crystal & space group & case & theory & remark & result & measured \\
\hline
Cs$_{3}$Rb$_{2}$CuBiSb & R3m & pressurized to 2 GPa & r²SCAN & - & mean atomic volume 38.9 Å³ per atom & - \\
indium gold arsenide InAuAs$_{2}$ & C2/m & +0.8% (001) biaxial strain & r²SCAN & - & unit cell dimension a 11.67 Å; b-axis lattice constant 3.715 Å; c-axis length 4.364 Å; density 8.497 g/cm^3; average nearest-neighbor distance 2.598 Å; shortest As nearest-neighbour distance 2.489 Å & - \\
magnesium copper zinc phosphide Mg$_{3}$Cu$_{2}$Zn$_{2}$P$_{4}$ & P-3m1 & -1.6% strain applied along the [11-20] axis & AM05 & - & density of states N(E) averaged over approximately E$_{F}$ ± 0.4 eV 0.068 states/eV per atom & - \\
cesium silver platinum fluoride CsAgPtF$_{6}$ & P312 & - & DD-r2SCANH & - & calculated minimum direct band gap 6.765 eV & - \\
NbCoNi2Si5 & Imm2 & - & SOGGA11 & - & density of states N(E) averaged over approximately E$_{F}$ ± 0.2 eV 0.369 states/eV per atom & - \\
Ga$_{7}$PAs$_{4}$Sb$_{2}$ & R3m & - & GGA-PBEsol & - & bulk modulus B 64 GPa & - \\
scandium copper silver oxide Sc$_{2}$CuAgO$_{4}$ & P-6m2 & - & WC & doubtful & direction-averaged hole mass m$_{h}$ (harmonic mean) 6.267 m_0 & - \\
zircon-type LuVO4 & I41/amd & - & r²SCAN & - & unit cell dimension a 7.033 Å; c-axis length 6.230 Å; density 6.248 g/cm^3; average nearest-neighbor distance 1.800 Å; shortest V nearest-neighbour distance 1.710 Å; longest V bond length in the first coordination shell 1.710 Å & a = 7.025, c = 6.235 Å (powder), density 6.266 g/cm³ (zircon-type, single crystal, 296 K, X-ray density, single-crystal X-ray diffraction) \\
WPt$_{2}$Se$_{4}$STe & Cm & - & GGA-PBEsol & - & mean atomic volume 20.5 Å³ per atom & - \\
In2AsSb & P1 & - & AM05 & doubtful: it includes the strain energy of another functional's geometry & total energy with respect to the Pmc21-ordered phase 7.395 meV atom⁻¹ & - \\
ScInN2 & P3m1 & -1.2% uniaxial strain along [0001] & r2SCAN+rVV10 & - & calculated bandgap energy 1.15 eV & - \\
lithium manganese chloride Li$_{2}$MnCl$_{4}$ & I-42m & +2.4% (001) biaxial strain & GGA-PBEsol & - & mean atomic volume 23.7 Å³ per atom & - \\
FeWS2Se2 & C2/m & - & HSE & doubtful: it includes the strain energy of another functional's geometry & E$_{form}$ -0.33 eV per atom & - \\
titanium palladium germanide TiPdGe & Pnma & - & OFR2 & - & density of states N(E) averaged over approximately E$_{F}$ ± 0.4 eV 0.440 states/eV per atom & - \\
Al$_{3}$B$_{4}$N$_{7}$ & R3m & +1% [11-20] uniaxial strain, lateral dimensions fixed & r²SCAN & - & average nearest-neighbor distance 1.618 Å; shortest B nearest-neighbour distance 1.520 Å; longest B bond length in the first coordination shell 1.725 Å & - \\
Ba2Mg2As2O & I4/mmm & - & DFT-LDA & doubtful: it includes the strain energy of another functional's geometry & E$_{form}$ -1.66 eV per atom & - \\
NaHS & P21/m & - & r²SCAN & - & mean atomic volume 17.0 Å³ per atom & - \\
hafnium manganese carbide HfMnC & P-62m & - & GGA-PBEsol & - & E$_{form}$ -0.46 eV per atom & - \\
Li2ScRuO6 & Fm-3m & - & DFT-LDA & - & E$_{form}$ -1.99 eV per atom & - \\
MgCuPI & Pmm2 & - & GGA-PBEsol & - & mean atomic volume 25.0 Å³ per atom & - \\
uranium germanide UGe$_{3}$ & Pm-3m & - & AM05+SOC & - & calculated bandgap energy 0.00 eV & band gap 0 eV (a metal, no gap) \\
C6Br6 & P21/c & on the lattice of C6Cl6 & DD-PBE0 & - & calculated bandgap energy 4.06 eV & - \\
copper nickel tin oxide Cu$_{2}$NiSnO$_{4}$ & P2/m & ↑↑↓↓ spin order & HSEsol & - & calculated bandgap energy 1.94 eV & - \\
sodium dysprosium oxide NaDyO$_{2}$ & R-3m & - & GGA-PBEsol & - & E$_{form}$ -2.80 eV per atom & - \\